Computed values

## Hf2As2S7 (space group Pm)
r2SCAN+rVV10 results
formation energy: -0.99 eV/atom

## Cs2LiInF6:Cr³⁺ at 4 GPa
embedded-cluster CASCI(3,5) on r2SCAN orbitals results
²E level: 1.947 eV
Stokes shift of ⁴T2: 0.377 eV
emission energy: 1.392 eV

## Li2PbZnO4 (space group Pc)
r2SCAN+rVV10 results
density: 6.02 g/cm³
energy above competing phases: 29 meV/atom
cohesive energy: 4.04 eV/atom

## LaCuAs2 (space group I4/mmm)
r2SCAN results
formation energy: -0.99 eV/atom

## RbYZnTe3 (space group Cmcm)
DD-r2SCANH with spin-orbit coupling results
excess of the least direct gap over the band gap by DD-r2SCANH: 0.03 eV

## TlYSe2 (space group R-3m)
r2SCAN+rVV10 results
formation energy: -1.61 eV/atom

## (100)-oriented ZnW2O2S5 surface (space group C2)
band alignment in G0W0 (on r2SCAN's bands) results
ionisation energy by G0W0 at the most stable face: 7.97 eV
electron affinity by G0W0: 5.23 eV

## Ti4Ni2P5 (space group R-3m)
r2SCAN results
formation energy: -1.12 eV/atom

## solid solution of 47 mol% GaAs in InAs, Be-doped at a level of 10^18.55 cm⁻³, after growth at 750 °C with anion share 0.7
Our DFT code (r2SCAN) results
log10 of the holes per cm³: 18.55
acceptor level: 0.0173 eV
supersaturation: -0.522 eV

## CuI-V
HSE06+D3 results
calculated least direct gap: 2.87 eV
density: 6.37 g/cm³
energy above competing phases: 15 meV/atom
observed: CuI (F-43m): density = 5.6 g/cm³; CuI (zincblende, F-43m): band gap = 3.1 eV

## Ba2Sc2Cu13 (space group P3m1)
r2SCAN results
volume: 19.8 Å³/atom

## NiAs-type MgPo
r2SCAN+rVV10 results
formation energy: -0.72 eV/atom

## alpha-NdB3O6
r2SCAN results
depth of the self-trapped hole's level: 1.94 eV
hole self-trapping energy: 0.61 eV

## O-bridged dimer H2N-Si-O-Si-F (ε = +0.5%)
PBE results
strain and crowding energy: -0.24 eV per dimer
ionisation energy: 4.93 eV

## Si(O)(O)–Si dimer bearing H3CO on the left and CCH on the right (−1% applied strain)
VASP (PBE, initial state) results
Si 2p shift of the left atom: 1.46 eV
Si 2p shift of the right atom: 0.13 eV

## Al2Mo3O12 (space group R-3)
r2SCAN results
density: 3.30 g/cm³
energy above competing phases: -27 meV/atom
cohesive energy: 5.88 eV/atom

## Ca3Pd (space group Pnma)
r2SCAN results
magnetic moment: 0.00 μB/atom

## CeNiBC (space group P4/nmm)
r2SCAN results
density: 7.34 g/cm³
energy above competing phases: -6 meV/atom
cohesive energy: 6.11 eV/atom
states at Fermi level: 0.94 per eV per atom

## TiW2Cu (space group P4/nmm)
r2SCAN results
formation energy: -0.11 eV/atom

## SnSe:Na (N_Na = 10^19 cm⁻³, T_growth = 200 °C, anion share = 1)
Our DFT code (r2SCAN) results
remark: in holes, at the solubility limit
log10 of the doping limit per cm³: 19.57

## ordered CsI0.5Cl0.5 (space group Fm-3m)
r2SCAN+rVV10 results
formation energy: -2.02 eV/atom

## Na4Mg3Sb2O10 (space group P1)
r2SCAN results
magnetic moment: 0.00 μB/atom

## ZnSO4 (space group Cmcm)
r2SCAN results
density: 4.03 g/cm³
energy above competing phases: -52 meV/atom
cohesive energy: 4.20 eV/atom
observed: ZnSO4 (Pnma): cohesive energy = 4.1267 eV per atom (enthalpy of atomisation at 298.15 K); ZnSO4 (zinkosite, Pnma): density = 3.883 g/cm³ (298 K)

## fourfold F beside Sn and Mg in polar HfO2 at Δμ(O) = −3 eV
VASP (HSE06 single points, Freysoldt) results
remark: Fermi level 2 eV below the conduction edge
formation energy: 0.00793 eV

## K2ZnGeS4 (space group I-4)
r2SCAN+rVV10 results
calculated band gap: 2.98 eV

## Mg2AlO2(BO3) (space group Pbam)
HSE06 results
calculated band gap: 7.27 eV

## TiO2 (space group P42/nmc)
r2SCAN+rVV10 results
volume: 9.7 Å³/atom
observed: TiO2 (P42/mnm): volume = 10.39 Å³/atom (diffraction)

## fluorite-type LaH2 (space group Fm-3m)
r2SCAN+rVV10 results
volume: 15.0 Å³/atom
observed: volume = 15.09 Å³/atom (diffraction)

## CoO2H (space group R-3m), (01-12) surface, no spin
r2SCAN+rVV10 results
surface energy: 1.52 J/m2

## (001)-oriented YOCl surface (space group P4/nmm)
r2SCAN+rVV10 results
semilocal ionisation energy: 7.66 eV
semilocal electron affinity: 2.21 eV

## H2N–Si–O–Si(NH)–OH dimers at −1% strain
PBE results
strain and crowding energy: 0.63 eV per dimer
ionisation energy: 3.79 eV

## RhB3S3 (space group Cm)
r2SCAN results
formation energy: -0.35 eV/atom